Computed values

## ScInN<sub>2</sub> (P4/mmm)
PET-OMat-S (machine-learned potential) results
arithmetic mean of the Voigt and Reuss shear moduli: 111.2 GPa
modulus of elasticity (Hill average): 275.9 GPa
C11: 356.8 GPa
C12: 66.42 GPa
C13: 119.5 GPa
C33: 271.6 GPa

## Mn<sub>2</sub>Mo (P6<sub>3</sub>/mmc)
PET-OMat-S (machine-learned potential) results
arithmetic mean of the Voigt and Reuss shear moduli: 93.84 GPa
modulus of elasticity (Hill average): 251.1 GPa
C11: 388.4 GPa
C12: 194.1 GPa
C13: 185.7 GPa
C33: 418.3 GPa

## PtPdTe<sub>2</sub>Se<sub>2</sub> (P3m1)
PET-MAD-S 1.6 (machine-learned potential) results
arithmetic mean of the Voigt and Reuss shear moduli: 23.76 GPa
modulus of elasticity (Hill average): 59.74 GPa
C11: 121.5 GPa
C12: 41.63 GPa
C13: 21.92 GPa
C33: 34.27 GPa

## InPS<sub>4</sub> (I-4)
PET-OMAD-S (machine-learned potential) results
arithmetic mean of the Voigt and Reuss shear moduli: 11.17 GPa
modulus of elasticity (Hill average): 28.08 GPa
C11: 32.74 GPa
C12: 4.64 GPa
C13: 18.44 GPa
C33: 30.02 GPa
experimental value: C11 43.68 GPa (Brillouin scattering), C12 9.02 GPa (Brillouin scattering), C13 26.6 GPa (Brillouin scattering), C33 40.56 GPa (Brillouin scattering)

## Y<sub>2</sub>GaAl<sub>3</sub>N<sub>6</sub> (Cm)
MACE-MPA-0+D3(BJ) (machine-learned potential) results
arithmetic mean of the Voigt and Reuss shear moduli: 54.90 GPa
modulus of elasticity (Hill average): 146.9 GPa
VRH Poisson's ratio: 0.338
aggregate compressional wave velocity V<sub>P</sub>: 7.090 km s⁻¹
polycrystalline transverse sound velocity: 3.509 km s⁻¹
Debye characteristic temperature from elastic data: 501.3 K

## Sc<sub>2</sub>Ni<sub>2</sub>SnTe (R3m)
PET-OMat-S (machine-learned potential) results
arithmetic mean of the Voigt and Reuss shear moduli: 59.41 GPa
modulus of elasticity (Hill average): 145.5 GPa
C11: 165.5 GPa
C12: 50.36 GPa
C13: 48.54 GPa
C33: 166.5 GPa

## MnFeP (P4/nmm)
PET-OMat-S (machine-learned potential) results
arithmetic mean of the Voigt and Reuss shear moduli: 89.81 GPa
modulus of elasticity (Hill average): 226.2 GPa
C11: 288.4 GPa
C12: 68.77 GPa
C13: 106.4 GPa
C33: 271.0 GPa

## WVO<sub>4</sub> (Cmmm)
PET-OMat-S (machine-learned potential) results
remark: doubtful: it relaxed to a cell whose proportions differ from the given one's by over 8%
arithmetic mean of the Voigt and Reuss shear moduli: 81.62 GPa
modulus of elasticity (Hill average): 216.8 GPa

## ZrWC (P3m1)
SevenNet-0 (machine-learned potential) results
arithmetic mean of the Voigt and Reuss shear moduli: 67.11 GPa
modulus of elasticity (Hill average): 184.4 GPa
C11: 326.4 GPa
C12: 177.2 GPa
C13: 203.7 GPa
C33: 392.0 GPa

## LuScAl2O6 (Fm-3m)
MACE-MPA-0 (machine-learned potential) results
arithmetic mean of the Voigt and Reuss shear moduli: 136.3 GPa
modulus of elasticity (Hill average): 335.6 GPa
C11: 405.9 GPa
C12: 108.8 GPa
C44: 128.8 GPa

## cubic SnTiO3 (Pm-3m)
PBE+U results
arithmetic mean of the Voigt and Reuss shear moduli: 86.92 GPa
modulus of elasticity (Hill average): 223.1 GPa
C11: 287.6 GPa
C12: 113.5 GPa
C44: 86.84 GPa

## Ta2VN3 (P-6)
LDA results
arithmetic mean of the Voigt and Reuss shear moduli: 185.1 GPa
modulus of elasticity (Hill average): 466.2 GPa
C11: 548.1 GPa
C12: 240.6 GPa
C13: 157.1 GPa
C33: 703.3 GPa